First-principles data

formula, space group, system, experiment, functional, remark, result
CrTiB, "P6̄2m, hexagonal", in the TiCrP lattice, -, rev-vdW-DF2, -, N(E) within ~0.2 eV of EF 0.834 states/eV per atom; DOS spin polarization near EF 27.74 %; maximum local spin moment 1.295 μB
cubic double perovskite GaSr₂SbO₆, -, -, -, WC, -, hole effective mass mh* harmonically averaged over directions 1.046 mₑ
NbZrHfVO₈, "I4̄, tetragonal", under 6 GPa pressure, -, HSEsol, -, total magnetic moment per atom 0.17 Bohr magnetons per atom
zincblende gallium antimonide, -, -, "formation enthalpy -44 kJ/mol (zincblende, 298 K)", DFT (PBE), -, ΔHf -0.16 eV per atom
PtPd₃Ge₂Si₂, "Pm, monoclinic", -, -, rSCAN, doubtful: it includes the strain energy of another functional's geometry, ΔHf -0.48 eV per atom
VIrSr₂O₆, "I4/m, tetragonal", -, -, DFT (PBE), -, calculated band gap Eg 0.17 eV
InGa3As2Sb2, P3m1, -, -, PW91, -, calculated band gap Eg 0.00 eV
potassium hydride (KH), "Fm3̄m, cubic", -, "bulk modulus 15.6 GPa (powder, high-pressure X-ray diffraction)", DFT (PBE), -, bulk modulus 14 GPa
Ni₅PtRuMn, "Immm, orthorhombic", -, -, PET-OMat-S (machine-learned potential), without LO-TO splitting, top zone-centre optical mode 257 cm⁻¹
NiCoFe₁₄, "Cmmm, orthorhombic", -, -, SevenNet-0 (machine-learned potential), -, G_Hill 54.59 GPa; Hill Young's modulus EH 148.9 GPa; VRH Poisson's ratio 0.364; longitudinal sound speed in the polycrystalline material 5.653 km/s; aggregate shear-wave velocity VS 2.614 km/s; Debye temperature (elastic) 386.3 K
C-type lutetium pyrosilicate, -, -, "optical gap 7.15 eV (10 K, exciton peak in synchrotron VUV luminescence excitation)", SCAN, -, calculated band gap Eg 5.27 eV
AlGaAsSb, "R3m, rhombohedral", under biaxial strain of +1.6% in the (0001) plane, -, DFT (PBE), -, lattice strain Δd/d0 of the (0001) planes -0.707 %
cobalt chromite (CoCr₂O₄), "F4̄3m, cubic", in the CoGa₂O₄ lattice, "unstrained CoCr2O4 (spinel, Fd-3m): saturation moment per atom 0.0257 μB", DFT (PBE), -, total magnetic moment per atom 0.86 Bohr magnetons per atom
zinc silicon nitride (ZnSiN₂), "P6̄m2, hexagonal", -, -, PBE+D3(BJ), -, N(E) within ~0.2 eV of EF 0.273 states/eV per atom; average vF 5.005 10⁵ m/s
InSc₂YN₄, "I4/mmm, tetragonal", +4.5% shear deformation between [110] and [001], -, HSEsol, -, calculated band gap Eg 1.55 eV
SnPt, "P6₃/mmc, hexagonal", in the AuSn lattice, -, DFT (PBEsol), -, "N(E) within ~0.2 eV of EF 0.435 states/eV per atom; average vF 8.673 10⁵ m/s; Drude plasma energy ħω_p averaged over directions 6.638 eV; intraband plasma frequency ωp (E ∥ ab) 7.301 eV; bare c-axis plasma frequency ωp,c 5.060 eV; (ρλ)_avg over directions 10.73 10⁻¹⁶ Ω m²"
HgBa2CdO4, P4/mmm, on the lattice of HgBa2CuO4, -, RPBE+U, -, N(E) within ~0.2 eV of EF 0.264 states/eV per atom
Na₂Sb₄O₁₁, "R3̄c, rhombohedral", under biaxial strain of -1% in the (101̄0) plane, -, PET-OMat-S+D3(BJ) (machine-learned potential), -, energy difference ΔE with respect to the unstrained lattice 1.820 meV per atom; mean in-plane stress σ∥ (positive = tensile) -2.463 GPa
HfSi₃C₄, "P3m1, trigonal", -, -, PET-OMat-S (machine-learned potential), without LO-TO splitting, top zone-centre optical mode 881 cm⁻¹
AlBe, "Pm3̄m, cubic", -, -, DFT (PBE), -, N(E) within ~0.2 eV of EF 0.304 states/eV per atom; average vF 15.04 10⁵ m/s
BiLiPd₂, "Pm3̄m, cubic", -, -, DFT-LDA, doubtful: it includes the strain energy of another functional's geometry, energy relative to the ordered Fm3̄m structure 106.5 meV per atom
Al₂BiLaO₆, "P4/nbm, tetragonal", -, -, DFT (PBEsol), -, atomic volume 10.7 A^3/atom
HfAl₂BaO₆, "R32, rhombohedral", under 4 GPa pressure, -, SevenNet-l3i5 (machine-learned potential), -, atomic volume 10.8 A^3/atom
cubic perovskite magnesium titanate, -, -, "MgTiO3 (R-3): bulk modulus 161 GPa (single crystal, high-pressure single-crystal X-ray diffraction)", DFT (PBE), -, bulk modulus 180 GPa
Mo₂SeTe₃, "Pm, monoclinic", -, -, SCAN, -, N(E) within ~0.4 eV of EF 0.289 states/eV per atom
BiInSb₄Se₆Te₃, -, "two-dimensional crystal, biaxially strained in plane by +2.4%", -, HSE06@PBE, doubtful, ionisation energy 5.70 eV
NbBiC₂, "P6₃mc, hexagonal", -, -, DFT-LDA, -, atomic volume 18.4 A^3/atom
NiPtSi₂, "Pmn2₁, orthorhombic", -, -, AM05, -, N(E) within ~0.2 eV of EF 0.270 states/eV per atom
CaCdPb, P-62m, -, -, MACE-MPA-0 (machine-learned potential), -, atomic volume 28.3 A^3/atom
silica (SiO₂), "Pna2₁, orthorhombic", -0.8% uniaxial strain parallel to [001], unstrained SiO2 (P3221): volume 12.55 Å³/atom (diffraction), optB88-vdW, -, atomic volume 13.0 A^3/atom
Pd3Cu3Sn2, R-3m, -, -, WC, -, N(E) within ~0.2 eV of EF 0.357 states/eV per atom
Ga₄Na, "I4/mmm, tetragonal", under biaxial strain of -2.4% in the (001) plane, -, MACE-MPA-0 (machine-learned potential), -, lowest q = 0 optical phonon frequency ν_opt (minus sign if imaginary) 46.80 cm⁻¹